{"formula": "PtSSe", "sg": "P-3m1, no. 164", "xc": "PBE+D3(BJ)", "Voigt–Reuss–Hill shear modulus [GPa]": 46.67, "isotropic Young's modulus in the Voigt–Reuss–Hill (VRH) scheme [GPa]": 113.2, "c11 [GPa]": 208.4, "c12 [GPa]": 63.59, "c13 [GPa]": 37.91, "c33 [GPa]": 49.83}
{"formula": "Ge2SiSn", "sg": "P-4m2, no. 115", "xc": "DFT-r2SCAN", "Voigt–Reuss–Hill shear modulus [GPa]": 47.01, "isotropic Young's modulus in the Voigt–Reuss–Hill (VRH) scheme [GPa]": 114.5, "c11 [GPa]": 138.6, "c12 [GPa]": 20.32, "c13 [GPa]": 44.32}
{"formula": "Ga2N3Sc", "sg": "Imm2, no. 44", "xc": "DFT-r2SCAN", "Voigt–Reuss–Hill shear modulus [GPa]": 68.72, "isotropic Young's modulus in the Voigt–Reuss–Hill (VRH) scheme [GPa]": 182.3, "Hill-averaged Poisson ratio": 0.326, "aggregate compressional wave velocity VP [km s⁻¹]": 7.249, "transverse acoustic velocity vT in polycrystalline form [km s⁻¹]": 3.681}
{"formula": "Bi2Co3Cr3", "sg": "P-6m2, no. 187", "xc": "MACE-MPA-0 (machine-learned potential)", "Voigt–Reuss–Hill shear modulus [GPa]": 17.37, "isotropic Young's modulus in the Voigt–Reuss–Hill (VRH) scheme [GPa]": 46.87, "c11 [GPa]": 52.17, "c12 [GPa]": 39.86, "c13 [GPa]": 39.17, "c33 [GPa]": 179.8}
{"formula": "FeMnNi2", "sg": "Imm2, no. 44", "xc": "MEAM (force field)", "Voigt–Reuss–Hill shear modulus [GPa]": 60.96, "isotropic Young's modulus in the Voigt–Reuss–Hill (VRH) scheme [GPa]": 163.1, "Hill-averaged Poisson ratio": 0.338, "aggregate compressional wave velocity VP [km s⁻¹]": 5.517, "transverse acoustic velocity vT in polycrystalline form [km s⁻¹]": 2.732, "Debye temperature (elastic) [K]": 403.3}
{"formula": "FeSi-type ruthenium monosilicide", "sg": "P2_13, no. 198", "xc": "DFT-PBE", "Voigt–Reuss–Hill shear modulus [GPa]": 100.6, "isotropic Young's modulus in the Voigt–Reuss–Hill (VRH) scheme [GPa]": 259.9, "c44 [GPa]": 135.3, "transverse acoustic velocity vT in polycrystalline form [km s⁻¹]": 3.529, "Debye temperature (elastic) [K]": 495.1}
{"formula": "Na2KTe3", "sg": "P-62m", "xc": "SevenNet-l3i5 (machine-learned potential)", "Voigt–Reuss–Hill shear modulus [GPa]": 6.24, "isotropic Young's modulus in the Voigt–Reuss–Hill (VRH) scheme [GPa]": 16.98}
{"formula": "bcc bismuth", "xc": "PET-OMAD-S (machine-learned potential)", "Voigt–Reuss–Hill shear modulus [GPa]": 8.19, "isotropic Young's modulus in the Voigt–Reuss–Hill (VRH) scheme [GPa]": 23.46, "c11 [GPa]": 60.11, "c12 [GPa]": 57.09, "c44 [GPa]": 20.63, "Hill-averaged Poisson ratio": 0.433, "observed": "Bi (R-3m): shear modulus = 12 GPa (cast); Bi (rhombohedral): Poisson's ratio = 0.33 (polycrystal, derived from measured elastic moduli); Bi (rhombohedral, R-3m): Young's modulus = 31.9 GPa"}
{"formula": "BaCaZr2O6", "sg": "P4/mmm", "case": "on the lattice of BaSrZr2O6", "xc": "PET-OMat-S+D3(BJ) (machine-learned potential)", "Voigt–Reuss–Hill shear modulus [GPa]": 78.66, "isotropic Young's modulus in the Voigt–Reuss–Hill (VRH) scheme [GPa]": 200.4, "c11 [GPa]": 296.9, "c12 [GPa]": 77.99, "c13 [GPa]": 70.83, "c33 [GPa]": 297.8}
{"formula": "Ca3O4Ta", "sg": "Pm-3m, no. 221", "xc": "DFT-r2SCAN", "Voigt–Reuss–Hill shear modulus [GPa]": 87.03, "isotropic Young's modulus in the Voigt–Reuss–Hill (VRH) scheme [GPa]": 219.2, "c11 [GPa]": 305.2, "c12 [GPa]": 74.85, "c44 [GPa]": 72.06, "Hill-averaged Poisson ratio": 0.259}
{"formula": "cubic SrTiO3", "sg": "Pm-3m", "xc": "MACE-MPA-0+D3(BJ) (machine-learned potential)", "Voigt–Reuss–Hill shear modulus [GPa]": 113.3, "isotropic Young's modulus in the Voigt–Reuss–Hill (VRH) scheme [GPa]": 281.0, "c11 [GPa]": 332.6, "c12 [GPa]": 103.6, "c44 [GPa]": 112.6, "Hill-averaged Poisson ratio": 0.240, "observed": "shear modulus = 116.78 GPa (perovskite, cubic, 298 K, Hill average of single-crystal constants, ultrasonic pulse), Young's modulus = 267 GPa, C11 = 322 GPa (cubic perovskite, resonant ultrasound spectroscopy), C12 = 102.7 GPa (cubic, single crystal, 298 K), C44 = 121.5 GPa (cubic, single crystal, 298 K), Poisson's ratio = 0.226 (perovskite, 298 K, Hill average of single-crystal elastic constants, ultrasonic pulse)"}
{"formula": "CdCu2GeTe4", "sg": "I-4, no. 82", "xc": "PET-OMAD-S (machine-learned potential)", "Voigt–Reuss–Hill shear modulus [GPa]": 18.29, "isotropic Young's modulus in the Voigt–Reuss–Hill (VRH) scheme [GPa]": 49.01, "c11 [GPa]": 66.23, "c12 [GPa]": 43.09, "c13 [GPa]": 43.69, "c33 [GPa]": 65.75}